Calculated properties

Within PBEsol, TaMoW2B2 [Cmmm, No. 65] is found to have a formation energy of -0.42 eV per atom. Within PBEsol, BaIrO5(010) surface [P-1, No. 2] (film thickness 11.6 Å) is found to have a density of states within about 0.2 eV of the Fermi level of 0.674 states/eV per atom. Within PBEsol, Zn3Se2Te [F222, No. 22] is found to have a bulk modulus of 60 GPa. Si substituting for Ga (site 1 of 3) in InGa5P4As2 [C222] (1 in 10) was studied in HSE06, where its calculated widest gap near the Fermi level equals 1.435 eV and its calculated gap between filled and empty levels equals 0.000 eV. Within PBEsol, WTiO4(001) surface [P21, No. 4] (film thickness 5.1 Å) is found to have a work function of 5.87 eV. Zr4RuRh(101) surface [P4/mmm, No. 123] (film thickness 12.5 Å) was studied in HSE06, where its calculated band gap equals 0.00 eV. Within r2SCAN, Mn2Ge(10-10) surface [P63/mmc, No. 194] (film thickness 10.7 Å) (remark: doubtful) is found to have a work function of 4.28 eV. Within PBEsol, zinc-blende AlP [F-43m, No. 216] is found to have a highest zone-centre vibration of the computed cell of 434.1 cm⁻¹. The (010) surface of suredaite (PbSnS3) (film thickness 3.9 Å) was studied in HSE06, where its electron affinity equals 3.49 eV. Ge_P (site 3 of 3) in In4P2AsSb [Pmm2, No. 25] (sublattice concentration 1/8) was studied in r2SCAN+D3(BJ)-ATM (remark: doubtful), where its net spin moment of the cell equals 0.491 μB and its largest spin moment on one atom equals 0.089 μB. NbAu2 [Cmcm, No. 63] was studied in SOGGA (remark: doubtful: it includes the strain energy of another functional's geometry), where its formation energy equals -0.13 eV per atom. Within SevenNet-0 (machine-learned potential), Bi_W (site 1 of 3) in VW3N4 [Pmm2, No. 25] (sublattice concentration 1/12) is found to have a substitution energy of 3.90 eV. Within PBEsol, the (100) surface of MgZnO2 [P-4m2] (8.1 Å film) is found to have a calculated smallest direct gap of 1.956 eV. Measurements on MgZnO2 (alloy, P63mc) find a band gap of 4.5 eV (film). Within PET-OMat-S (machine-learned potential), a neutral Ti vacancy (next to 3 As, 3 Ga and 2 Ti) in Ti10Ga3As3 [P-62m] (48-atom cell, from the pure elements) is found to have a formation energy of 2.01 eV. Ba8Rh2AsP [P-1, No. 2] was studied in PBEsol, where its volume equals 45.8 Å³ per atom. Sr4Ti2MoRuO12 [I4/mmm, No. 139] was studied in HSE12s (remark: doubtful: the reference from which the result counts may be unsound), where its energy of mixing from Sr2TiRuO6 and Sr2TiMoO6 in the P4/mmm structure equals -97.61 meV/atom.